LuPdIn (space group P-62m), +2% biaxial strain in the (0001) plane / GGA-PBEsol / volume per atom: 20.5 Å3/atom
Na2Mg3Te4 (space group P-43m) / PET-OMAD-S (machine-learned potential) / E_f: -0.78 eV per atom
tetragonal SbO2F (space group P4/mmm) / GGA-PBEsol / volume per atom: 14.8 Å3/atom
TiSSe, two-dimensional (2D) nanosheet, cell parameters taken from HfSSe / DFT-LDA / lowest Γ-point phonon frequency excluding acoustic modes (imaginary reported as negative): 46.83 1/cm
MgZn2S2Se (space group P3m1), +3% biaxial strain in the (0001) plane, other dimensions held / LAK / E_strain: 18.91 meV/atom / average in-plane stress (σxx + σyy)/2 (tensile > 0): 4.485 GPa
rhombohedral NaAuC2N2 (space group R-3), under 5 GPa pressure / r2SCAN+rVV10 / electron effective mass: 0.10 m0
cubic ordered AlSb0.25As0.75 (space group P-43m), uniaxial [001] strain of -3% / PBEsol+D3(BJ) / direction-averaged hole mass mh (harmonic mean): 0.202 m0 / E_strain: 4.192 meV/atom / uniaxial tensile stress (negative in compression): -1.792 GPa
ZrO2 (space group P42/nmc), -1% uniaxial strain along [001] / GGA-PBE / calculated energy gap: 3.96 eV; vs measured: unstrained ZrO2 (tetragonal, P42/nmc): band gap = 5.8 eV
monoclinic CoNi3GeSi3 (space group Pm), under 3 GPa pressure / DFT-LDA / average DOS within approximately ±0.2 eV of the Fermi level: 0.275 states/eV per atom
Pb3ZrTi2O9 (space group Pmm2) / r2SCAN meta-GGA / unit-cell parameter a: 3.966 angstrom / b lattice parameter: 11.79 angstrom / c-axis length: 4.368 angstrom / density: 7.745 g/cm^3 / ⟨dNN⟩: 2.015 angstrom
α-Ga / GGA-PBEsol / largest Ga–ligand distance in the first coordination shell: 2.772 angstrom
tetragonal Zn7S5Se2 (space group I-4m2), shear strain of +1.12% between the [001] and [100] directions / GGA-PBEsol / calculated Eg^dir: 1.704 eV
orthorhombic AuZn2Ga2 (space group Ccc2), biaxially strained by -1% in the (010) plane / MACE-MPA-0 (machine-learned potential) (remark: doubtful: it relaxed to a cell whose proportions differ from the given one's by over 8%) / volume per atom: 18.1 Å3/atom
orthorhombic ordered Ga0.75Al0.25As (space group Amm2), uniaxial [001] strain of -3% / PET-OMat-S+D3(BJ) (machine-learned potential) / volume per atom: 22.7 Å3/atom
monoclinic AuCr2CoO4 (space group C2/m) / GGA-PBE / density: 7.555 g/cm^3 / ⟨dNN⟩: 1.974 angstrom / unit-cell parameter a: 12.06 angstrom / b lattice parameter: 3.010 angstrom / c-axis length: 5.186 angstrom / angle between the a and c axes of the conventional cell: 98.36 deg
HfSnS4, sheet / GGA-PBE / ⟨dNN⟩: 2.565 angstrom / distance between the outermost atomic planes: 2.926 angstrom / unit-cell parameter a: 3.665 angstrom / b lattice parameter: 6.446 angstrom / mean bond length between the Hf site and its 6 nearest neighbours: 2.573 angstrom
monoclinic PtNiAl2 (space group P21), biaxially strained by +0.8% in the (010) plane / GGA-PBEsol / E_strain: 1.610 meV/atom / average in-plane stress (σxx + σyy)/2 (tensile > 0): 2.459 GPa
hexagonal close-packed Y / MEAM (force field) (remark: without LO-TO splitting) / highest-frequency Γ mode without LO–TO splitting: 139 1/cm
tetragonal K2AuAlI6 (space group P4/mmm) / GGA-PBE / density: 4.476 g/cm^3 / ⟨dNN⟩: 3.035 angstrom / unit-cell parameter a: 5.755 angstrom / c-axis length: 11.91 angstrom / mean bond length between the Al site and its 6 nearest neighbours: 2.819 angstrom
monoclinic BiSb3Se2Te4 (space group Cm), uniaxially strained by +2.25% along [010], zero transverse strain / PET-MAD-S 1.6+D3(BJ) (machine-learned potential) / E_strain: 3.212 meV/atom / uniaxial tensile stress (negative in compression): 1.416 GPa
monoclinic VPtTe4 (space group P2/m), shear strain of +4.5% between the [100] and [010] directions / PBE+D3(BJ) / calculated energy gap: 0.00 eV
InAlN2 (space group Cm), +1.6% biaxial strain in the (001) plane / GGA-PBE / calculated Eg^dir: 1.265 eV; vs measured: Al0.5In0.5N (alloy, wurtzite, P63mc): optical gap = 2.56 eV (film, sputtered on sapphire, degenerate n-type 10^20-10^21 cm-3, Burstein-Moss shifted)
trigonal Al5BN6 (space group P3m1) / r2SCAN meta-GGA / direction-averaged hole mass mh (harmonic mean): 0.810 m0
PbZnSe2 (space group P3m1), on the lattice of PbCdSe2 / GGA-PBEsol / calculated energy gap: 0.88 eV
CdPb5O6, sheet, +0.5% uniaxial strain in its plane, at right angles to a shortest lattice vector / PW91 (remark: doubtful) / conduction band minimum below the vacuum level: 2.33 eV
orthorhombic BeCo2O3 (space group Imm2) / GGA-PBE / largest O–ligand distance in the first coordination shell: 1.709 angstrom
AlB3N3P (space group Pmm2) / PBE+D3(BJ) / unit-cell parameter a: 2.793 angstrom / b lattice parameter: 6.337 angstrom / c-axis length: 5.026 angstrom / density: 2.471 g/cm^3 / ⟨dNN⟩: 1.545 angstrom
Cd2Br3I (space group P-6m2) / SevenNet-0 (machine-learned potential) / volume per atom: 38.0 Å3/atom
ZB GaAs, biaxially strained by -0.8% in the (001) plane / PET-OMat-S (machine-learned potential) / volume per atom: 23.6 Å3/atom; vs measured: unstrained GaAs (F-43m): volume = 22.59 Å³/atom (diffraction)
trigonal Te (space group P3221), +2.4% uniaxial strain along [0001] / r2SCAN meta-GGA / volume per atom: 35.9 Å3/atom; vs measured: unstrained Te (P3121): volume = 33.94 Å³/atom (diffraction)
trigonal ordered Mg0.5Zn0.5O (space group P3m1), uniaxially strained by +3% along [11-20], zero transverse strain / GGA-PBEsol / calculated energy gap: 1.58 eV; vs measured: Mg0.5Zn0.5O (alloy, P63mc): band gap = 4.5 eV (film)
monoclinic VMoCl4 (space group P2/m) / rev-vdW-DF2 (remark: doubtful) / magnetic moment per atom: 0.28 μB per atom